Calculated properties

Task: estimate the DFT-HSE06 result for the (10-10) surface of Sc2InGaO6 (P-3m1) (8.7 Å film).
Answer: valence band maximum below the vacuum level 6.84 eV

Task: estimate the PET-OMAD-S (machine-learned potential) result for a neutral Ni monovacancy (4-fold site) in Ni2P (P31m) (27-atom cell, P-rich).
Answer: defect formation energy 0.17 eV

Q: What does DFT-PBEsol give for the (010) surface plane of CdBiO2Br (P2_1/m) (4.2 Å film)?
A: The conduction band minimum below the vacuum level is 3.65 eV.

When undoped GaN (2H, P63mc) is measured, the band gap is 3.39 eV (300 K).
Task: estimate the DFT-PBEsol result for a neutral Ga monovacancy in GaN (36-atom cell).
Answer: calculated largest eigenvalue gap in the neighborhood of the Fermi level 1.381 eV and calculated E_gap (HOMO-LUMO) 0.047 eV

When bulk AgInSe2 (chalcopyrite, I-42d) is measured, the band gap is 1.23 eV.
Task: estimate the DFT-PBE result for the (110) surface plane of tetragonal AgInSe2 (8.8 Å film).
Answer: calculated smallest valence-to-conduction band gap at the same k-point 1.026 eV

Q: What does DFT-r2SCAN give for InGaAs2 (P3m1)?
A: The cell volume per atom is 25.6 Å3/atom.

Measurements on Cd0.25Zn0.75S (alloy, P63mc) find a band gap of 3.2 eV (film, optical absorption).
Q: What does DFT-r2SCAN give for CdZn3S4 (P3m1)?
A: The calculated smallest valence-to-conduction band gap at the same k-point is 2.007 eV.

Task: estimate the DFT-PBEsol result for the (0001) surface plane of WRh3 (P6_3/mmc) (4.3 Å film).
Answer: DOS within ~0.2 eV of EF 1.331 states/eV per atom